Calculated properties

| compound | symmetry | system | theory | remark | result | measured |
|---|---|---|---|---|---|---|
| Cd₂SnSiO₆ | R3 | on the lattice of Mg2SnSiO6 | r2SCAN | - | CBM effective mass 0.31 m₀ | - |
| Ge₉Si₇ | Pm | -2.4% biaxial strain in the (100) plane | PBEsol | - | a-axis lattice constant 6.896 angstrom; lattice parameter b 3.843 angstrom; lattice constant c 12.59 angstrom; mass per unit volume 4.231 g cm⁻³; mean distance to the closest neighbouring atom 2.360 angstrom; shortest Si–X distance (X in the first shell) 2.313 angstrom | - |
| Fe₄Ni | Fmmm | -1% biaxial strain in the (001) plane | PBEsol | - | DOS within ~0.2 eV of E_F 1.063 states/eV per atom; spin polarization ratio near the Fermi energy 9.07 %; maximum spin magnetic moment on a single atom 2.289 Bohr magnetons; E(ε) − E(0) 2.831 meV per atom; average in-plane stress (σ_xx + σ_yy)/2 (tensile > 0) -4.055 GPa | - |
| TiWSn₄ | Fdd2 | - | PBEsol | - | maximum first-shell bond length around tungsten 2.903 angstrom | - |
| rock-salt SnSe | Fm-3m | - | PET-OMat-S (machine-learned potential) | - | mean atomic volume 27.8 Å^3/atom | volume = 27.27 Å³/atom (diffraction) |
| AlB₆N₄As₃ | Cm | - | PET-MAD-S 1.6 (machine-learned potential) | doubtful: it relaxed to a cell whose proportions differ from the given one's by over 8% | mean atomic volume 10.0 Å^3/atom | - |
| RbAlH₄ | I4̄m2 | - | MACE-MPA-0+D3(BJ) (machine-learned potential) | - | mean atomic volume 16.1 Å^3/atom | - |
| cubic GeTe | Fm3̄m | - | LDA | doubtful: it includes the strain energy of another functional's geometry | formation energy from the elements -0.08 eV atom⁻¹ | GeTe (R3m): formation enthalpy = -0.174 eV/atom |
| HfV₃Si₈ | Amm2 | -0.75% uniaxial strain along [001] | rSCAN | - | calculated band gap 0.00 eV | - |
| Pb₃STe₂ | I4/mmm | -2.4% uniaxial strain along [001] | PET-MAD-S 1.6 (machine-learned potential) | - | mean atomic volume 31.7 Å^3/atom | - |
| LaLuO₃ | P2₁/m | +1% biaxial strain in the (001) plane | PBEsol | - | E(ε) − E(0) 0.834 meV per atom; average in-plane stress (σ_xx + σ_yy)/2 (tensile > 0) 1.087 GPa | - |
| ZnSnPAs | I2₁2₁2₁ | -1.5% uniaxial strain along [001] | PBE0 | - | calculated band gap 1.83 eV | - |
| GeSi₃ | P3m1 | +1.2% biaxial strain in the (0001) plane | Tersoff (force field) | - | E(ε) − E(0) 3.780 meV per atom; average in-plane stress (σ_xx + σ_yy)/2 (tensile > 0) 2.407 GPa | - |
| Cd₂SnZnO₄ | Pm | +2.4% biaxial strain in the (001) plane | PBE+D3(BJ) | - | E(ε) − E(0) 5.564 meV per atom; average in-plane stress (σ_xx + σ_yy)/2 (tensile > 0) 2.480 GPa | - |
| MgCoGeO₄ | Imma | - | LDA | - | maximum spin magnetic moment on a single atom 2.482 Bohr magnetons | - |
| SnSi₃Ge₄ | Amm2 | - | PBE | - | mean atomic volume 23.8 Å^3/atom | - |